Computed values

| formula | symmetry | system | experiment | method | remark | result |
|---|---|---|---|---|---|---|
| GaInB2Sb4 | Cm | - | - | r2SCAN | - | highest zone-centre vibration of the computed cell 530.7 cm⁻¹ |
| Ga3Al2AsSb4 | Cm | - | - | PET-OMAD-S (machine-learned potential) | without LO-TO splitting | highest zone-center phonon frequency 329 cm⁻¹ |
| cubic strontium fluoride | Fm-3m | - | a = 5.8 Å, density 4.24 g/cm³ (293 K) | r2SCAN | - | lattice constant a 5.797 Å; density 4.283 g/cm³; mean distance to the nearest neighbour 2.510 Å; shortest distance between two atoms 2.510 Å |
| SnAu2S3 | Cc | neutral S-on-Au antisite (site 1 of 2), vs. pure elements, 36 atoms/cell | - | r2SCAN | - | formation energy 1.5 eV |